Within HSE06@PBE, Al₃AsSb₂ [P4̄m2, #115] is found to have a computed minimum direct band gap of 1.376 eV.
CuAlCl2Br2 [Cm] (on the lattice of CuGaCl2Br2) was studied in PBEsol0, where its computed minimum direct band gap equals 3.827 eV. Experiment gives unstrained CuAlCl2Br2 (alloy, P-42c) an optical gap of 4.39 eV (diffuse reflectance onset).
GeF₂ (germanium(II) fluoride) [P2₁2₁2₁, #19] (-1.5% equibiaxial strain in (100)) was studied in DFT (LDA), where its computed minimum direct band gap equals 4.324 eV.
ZrSiO₄ (zirconium(IV) silicate) [Cmmm, #65] (same cell size and shape as GeSiO₄) was studied in PW91, where its computed minimum direct band gap equals 1.596 eV.
ordered Ge₁.₅Si₁.₅N₄ [Pm, #6] (-0.75% [100] uniaxial strain) was studied in DFT (LDA), where its computed minimum direct band gap equals 3.524 eV.
CuPt-ordered GaAlAs2 [R3m] was studied in PBEsol0 (remark: doubtful: the k-mesh, or the interpolation on it, may be too coarse), where its computed minimum direct band gap equals 2.254 eV.
Within HSE06@PBE, WSe3 [P4/mbm] (+1.5% biaxial strain in the (001) plane) is found to have a computed minimum direct band gap of 1.242 eV.
MgSnS₃ [P1, #1] (same cell size and shape as MgTiS₃) was studied in DFT-HSE06, where its computed minimum direct band gap equals 2.143 eV.